Simulation summary

We ran GGA-PBE on PbRuO<sub>4</sub> [#65] and found that its volume is 13.0 Å³/atom.

We ran PET-OMAD-S (machine-learned potential) on ZrSi<sub>3</sub>C<sub>2</sub>Ge<sub>2</sub> [#35] and found that its volume is 16.1 Å³/atom.

When BVSi<sub>2</sub> [#160] is calculated with PET-OMat-S (machine-learned potential), the volume is 12.5 Å³/atom.

We ran PBE+D3(BJ) on bismuth selenide (Bi<sub>2</sub>Se<sub>3</sub>) [#62] (ε<sub>biax</sub> = -2% in the (100) plane) and found that its volume is 26.9 Å³/atom. As measured, unstrained Bi2Se3 (Pnma) has a volume of 28.11 Å³/atom (diffraction).

We ran GGA-PBE on Co<sub>2</sub>AuNiAs<sub>2</sub> [#189] and found that its volume is 13.9 Å³/atom.

When CdZn<sub>2</sub>Te<sub>3</sub> [#156] is calculated with GGA-PBE, the volume is 31.7 Å³/atom.

We ran GGA-PBEsol on NaLiMn4S8 [F-43m] and found that its volume is 17.3 Å³/atom.

When ordered Ge<sub>0.5</sub>Si<sub>0.5</sub>C [#122] is calculated with PET-MAD-S 1.6 (machine-learned potential), the volume is 11.1 Å³/atom.

We ran LDA on ordered Sc<sub>0.5</sub>Al<sub>0.5</sub>N [#123] and found that its volume is 9.7 Å³/atom.

When Nb<sub>3</sub>Ir [#223] is calculated with GGA-PBEsol, the volume is 16.7 Å³/atom. Measurements on it find a volume of 16.92 Å³/atom (diffraction).

When Pb<sub>3</sub>Zr<sub>2</sub>SnO<sub>9</sub> [#6] is calculated with GGA-PBEsol, the volume is 14.3 Å³/atom.

When HfV5CN5 [P3m1] is calculated with GFN1-xTB (tight binding) (remark: doubtful: it relaxed to a cell whose proportions differ from the given one's by over 8%), the volume is 8.9 Å³/atom.

We ran PBEsol+D3 on ordered Ga<sub>0.5</sub>Al<sub>0.5</sub>Sb [#31] and found that its volume is 28.4 Å³/atom.

When Zn₂HgBeTe₄ [C2] is calculated with GGA-PBEsol, the volume is 27.9 Å³/atom.

When BaPbOS [#160] (+2% [0001] uniaxial strain) is calculated with GGA-PBE, the volume is 25.3 Å³/atom.

We ran SevenNet-l3i5 (machine-learned potential) on TaWMoP<sub>3</sub> [#187] (P-6m2 atomic arrangement with 14% mixed pairs) and found that its volume is 15.1 Å³/atom.

We ran GGA-PBE on GaAl<sub>5</sub>N<sub>6</sub> [#146] and found that its volume is 10.8 Å³/atom.

When Ta2Nb2Si3Ge [Pm] (-1.5% biaxial strain in the (001) plane) is calculated with GGA-PBEsol, the volume is 15.7 Å³/atom.

We ran PET-OMAD-S (machine-learned potential) on C15 ZrMo2 [Fd-3m] (+0.8% uniaxial strain along [110]) and found that its volume is 17.8 Å³/atom. Measurements on unstrained ZrMo2 (Fd-3m) find a volume of 18.15 Å³/atom (diffraction).

We ran LDA on ruthenium diselenide (RuSe<sub>2</sub>) [#58] and found that its volume is 17.6 Å³/atom. As measured, RuSe2 (Pa-3) has a volume of 17.41 Å³/atom (diffraction).

When Sr<sub>2</sub>HfSnO<sub>6</sub> [#12] (at p = 12 GPa) is calculated with MACE-MPA-0 (machine-learned potential), the volume is 12.9 Å³/atom.

We ran GGA-PBE on SrAl<sub>2</sub>ZrO<sub>6</sub> [#164] and found that its volume is 12.4 Å³/atom.

We ran PET-MAD-S 1.6 (machine-learned potential) on CaPbZr2S6 [Pmm2] and found that its volume is 26.0 Å³/atom.

We ran r²SCAN on HfGeSi<sub>4</sub>N<sub>8</sub> [#6] and found that its volume is 11.7 Å³/atom.